Computed values

formula; symmetry; system; functional; remark; calculated E_g^dir [eV]; experiment
Ba2ZrSnO6; Fm-3m; -; optB88-vdW; -; 3.882; BaZr0.5Sn0.5O3 (alloy, Pm-3m): band gap = 4.2 eV (UV-vis diffuse reflectance at room temperature)
LuSbN2F2; P-4m2; -; PBE; -; 0.485; -
alpha-Ga2O3; R-3c; uniaxially strained by -1.5% along [1-100]; PBEsol; -; 2.943; unstrained Ga2O3 (α (corundum), R-3c): smallest direct gap = 5.3 eV
PbI2; -; sheet; PBE+D3(BJ); -; 2.948; -
ZnSiN2; R3m; -1.5% biaxial strain parallel to (10-10); HSE06; -; 1.947; -
ordered AlP0.75As0.25; Amm2; (001) plane strained biaxially by +2%, remaining dimensions unchanged; GW (G0W0@PBE); -; 2.122; -
BeBr2; Ibam; uniaxially strained by -2.4% along [001]; LDA; -; 4.961; -
BaAgTeF; P4/nmm; -; PBE; -; 1.496; -
WTeO6; P4/mbm; -; HSE06@PBE; -; 1.996; -
lithium niobate-type ZnGeO3; -; +1% biaxial strain parallel to (0001); PBE+D3; -; 1.090; -
GeSi3; P3m1; -; HSE06; -; 1.409; -
Pb2O3; P21/c; -; HSEsol; -; 2.098; -
ordered Ge0.25Sn0.75O; Cm; external pressure of 2 GPa; rev-vdW-DF2; -; 1.699; -
Sn3SiGe5C9; P31m; -2% biaxial strain parallel to (0001); PBEsol+D3(BJ); -; 1.799; -
ferruccite (NaBF4); -; -; HSE06@PBE; -; 10.51; -
Bi2Te2S; -; two-dimensional crystal; HSE06@PBE; -; 1.867; -
ordered Zr0.5Ti0.5S2; P-3m1; -; PBE+D3(BJ); doubtful: the gap is so narrow that the bands may be crossed or inverted; 0.291; -
fluorite-type SnO2; Fm-3m; on the lattice of ZrO2; LDA; -; 1.885; unstrained SnO2 (rutile, P42/mnm): band gap = 3.7 eV (0 K)
Ge3Hf3N8; R3; -; PBE0@PBE; -; 3.071; -
Li2TaNbO6; R-3; +2.4% biaxial strain in the (0001) plane; HSE06@PBE; -; 4.782; -
rutile-type SiO2; -; -; PBE; -; 4.858; optical gap = 8.75 eV (single crystal, 290 K, optical absorption threshold)
ordered H2Mg0.5Zn0.5O2; C2/m; -; r2SCAN+D3(BJ); -; 3.938; -
Ga3SbAs2; Imm2; -; PBE; doubtful: the gap is so narrow that the bands may be crossed or inverted; 0.103; -
SrZrO3; Pnma; uniaxially strained by +1.5% along [010]; PBE; -; 3.812; -
3R-GaSe; -; -; r2SCAN; -; 1.472; band gap = 2.0 eV
CdZn4Se5; I-4m2; -; r2SCAN+rVV10; -; 1.414; Cd0.2Zn0.8Se (alloy, zincblende, F-43m): band gap = 2.37 eV (film, 300 K, spectroscopic ellipsometry)
ordered W0.5Mo0.5Se2; P-3m1; -; HSE06@PBE; -; 1.913; W0.5Mo0.5Se2 (alloy, P63/mmc): smallest direct gap = 1.6 eV (80 K, reflectance)
WSSe; P-6m2; +3% biaxial strain in the (0001) plane; PBE0@PBE; -; 2.220; WSSe (alloy, P63/mmc): optical gap = 1.77 eV (1 layer, micro-photoluminescence peak)
ZrGeC2; P63mc; external pressure of 6 GPa; AM05; -; 1.028; -
ordered Si0.5Ge0.5; Pmm2; -; GFN1-xTB (tight binding); -; 0.284; -
ordered GaTe0.25Se0.25S0.5; P3m1; -2.4% biaxial strain parallel to (0001); LDA; -; 0.163; -
ordered In0.25Ga0.75N; P3m1; -; PBE; -; 0.593; In0.25Ga0.75N (alloy, wurtzite, P63mc): band gap = 2.71 eV (film, spectroscopic ellipsometry)